At the GGA-PBEsol level, La3AuS6 (space group P-1) (remark: without LO-TO splitting) shows a top zone-centre optical mode of 342 cm⁻¹.

According to MACE-MPA-0 (machine-learned potential), cubic Ni4PtZr (space group F-43m) has a lowest zone-centre optic mode frequency (negative when imaginary) of 101.9 cm⁻¹.

At the WC level, tetragonal Rb3CsTe2 (space group P-4m2) shows a compression modulus of 12 GPa.

According to DFT-LDA, tetragonal Cu3Pt (space group I4/mmm) has a mean atomic volume of 12 Å3/atom.

At the PET-OMat-S (machine-learned potential) level, rhombohedral AlCdPSe (space group R3m) shows a lowest zone-centre optic mode frequency (negative when imaginary) of 63.23 cm⁻¹, an average κL at 300 K of 11.00 W/m-K, a κ_lat ⊥ c at 300 K of 11.76 W/m-K, a lattice thermal conductivity in the c direction at 300 K of 9.482 W/m-K and an average lattice thermal conductivity of the isotopically pure crystal at 300 K of 11.43 W/m-K.

At the MVS level, LiYPdSi (space group F-43m) shows a hole conductivity effective mass (directional harmonic mean) of 0.200 m₀.

According to PET-OMat-S (machine-learned potential), tetragonal Ga2InP3 (space group I-4m2) ((001) biaxial strain, ε∥ = +2.4%, ε⊥ = 0) has an E_strained − E_unstrained of 11.86 meV atom⁻¹ and an average in-plane stress (tensile positive) of 3.334 GPa.

According to r²SCAN, cubic W4NbZr (space group F-43m) has a cell length a of 7.553 angstrom, a mass density of 14.18 g/cm^3 and an avg. NN distance rNN of 2.822 angstrom.

At the DFT-LDA level, orthorhombic BaO2 (space group Cmcm) (-2.4% strain applied along the [010] axis) shows an average high-frequency dielectric constant of 3.234 and a long-wavelength index of refraction (isotropic average) of 1.798. Experiment gives unstrained BaO2 (I4/mmm) a refractive index of 1.775 (at 589 nm, middle principal value).

At the PET-OMat-S (machine-learned potential) level, orthorhombic TaCa2RbO5 (space group Immm) shows a mean atomic volume of 15 Å3/atom.

At the WC level, hexagonal SrO (space group P6_3/mmc) shows a mean atomic volume of 17 Å3/atom. As measured, SrO (Fm-3m) has a volume of 14.99 Å³/atom (diffraction).

At the GGA-PBEsol level, ZrRuFeSn (space group F-43m) shows a single-crystal elastic constant C44 of 102.6 GPa, a polycrystalline Poisson's ratio ν (Hill average) of 0.280, an isotropic aggregate VP of 5.871 km s⁻¹, a polycrystalline shear wave velocity of 3.244 km s⁻¹ and a Debye temperature ΘD from the average sound velocity of 430.9 K.

According to GGA-PBEsol, trigonal Sr2PI (space group P-3m1) (remark: without LO-TO splitting) has a top zone-centre optical mode of 240 cm⁻¹.

At the GGA-PBEsol level, tetragonal Ga2IrRuSr (space group I-4m2) shows an average DOS within approximately ±0.2 eV of the Fermi level of 0.644 states/eV per atom, a Drude plasma energy ħω_p averaged over directions of 3.717 eV, a free-carrier plasma energy in the ab plane of 4.277 eV, a c-axis Drude plasma frequency of 2.207 eV, a bulk resistivity × MFP, directional mean of 16.38 10⁻¹⁶ Ω m² and a basal-plane ρλ of 12.68 10⁻¹⁶ Ω m².

At the GGA-PBEsol level, rhombohedral SnIn2CaO6 (space group R3) (pressure: 3 GPa) shows a computed band gap of 1.9 eV.

According to r²SCAN, CuIn3Sb2Te2 (space group P-4m2) has a mean atomic volume of 33 Å3/atom.

According to GGA-PBEsol, tetragonal SnZrHf (space group P4/nmm) has a formation energy of -0.5 eV per atom.

At the DFT-LDA level, tetragonal InNb3 (space group P4/mmm) (remark: doubtful) shows a mean Fermi speed of 3.346 10⁵ m/s.

According to r2SCAN+D3(BJ), rhombohedral Sb4S3SeTe2 (space group R3m) (+1.8% shear, axes [11-20] and [1-100]) has an E_strained − E_unstrained of 0.713 meV atom⁻¹ and a shear stress σs of 0.459 GPa.

According to PBEsol+DMFT, cubic Al2NiRh (space group Fm-3m) has a max. long-lived d moment (PM state) of 0.103 Bohr magnetons, a highest instantaneous on-site magnetic moment of the d electrons of 1.088 Bohr magnetons and a quasiparticle mass enhancement factor m*/mb of 1.185.

According to rSCAN, SrCrF6 (space group P312) (on the lattice of SrMoF6) has a maximum local spin moment of 1.931 Bohr magnetons.

At the HSE level, Be2ZnHgS4 (space group P-42m) shows a computed Eg^dir of 2.970 eV.

At the optPBE-vdW level, AuZn2AlTe4 (space group I-42m) shows a hole conductivity effective mass (directional harmonic mean) of 0.145 m₀, a Voigt–Reuss–Hill shear modulus of 19.33 GPa, an isotropic Young's modulus in the Voigt–Reuss–Hill (VRH) scheme of 50.64 GPa, a single-crystal elastic constant C11 of 60.94 GPa and a single-crystal elastic constant C12 of 35.83 GPa.

According to HSE, TiVW2 (space group F-43m) has a formation energy of 0.0 eV per atom.

At the rVV10 level, cubic CTe2 (space group Pa-3) (pressure: 3 GPa) shows a lowest zone-centre optic mode frequency (negative when imaginary) of 25.25 cm⁻¹.

According to GGA-PBEsol, LaY3PSbBi2 (space group Pm) has a mean atomic volume of 29 Å3/atom.

According to r2SCAN+D3(BJ), trigonal Pt2SnS4Se2 (space group P3m1) has a hole conductivity effective mass (directional harmonic mean) of 1.282 m₀.

According to SevenNet-l3i5 (machine-learned potential), orthorhombic ZrSc2N3 (space group Immm) (-1.5% [010] uniaxial strain, lateral dimensions fixed) (remark: without LO-TO splitting) has a top zone-centre optical mode of 537 cm⁻¹.

At the PET-OMat-S (machine-learned potential) level, rhombohedral Ga7PAs6 (space group R3m) shows an average κL at 300 K of 23.34 W/m-K, a κ_lat ⊥ c at 300 K of 25.25 W/m-K, a lattice thermal conductivity in the c direction at 300 K of 19.51 W/m-K and an average lattice thermal conductivity of the isotopically pure crystal at 300 K of 23.71 W/m-K.

At the GGA-PBEsol level, rhombohedral Sn4NiCo (space group R-3m) shows a single-crystal elastic constant C33 of 153.6 GPa, a single-crystal elastic constant C44 of 50.49 GPa, a polycrystalline Poisson's ratio ν (Hill average) of 0.308, an isotropic aggregate VP of 4.363 km s⁻¹, a polycrystalline shear wave velocity of 2.300 km s⁻¹ and a Debye temperature ΘD from the average sound velocity of 285.1 K.

According to HSE, tetragonal ScAg2BO4 (space group I-4) (+3.6% shear, axes [100] and [001]) has a computed Eg^dir of 2.919 eV.

According to HSE, orthorhombic Ga2IrSc (space group Cmcm) (pressure: 1.5 GPa) (remark: without LO-TO splitting) has a top zone-centre optical mode of 235 cm⁻¹.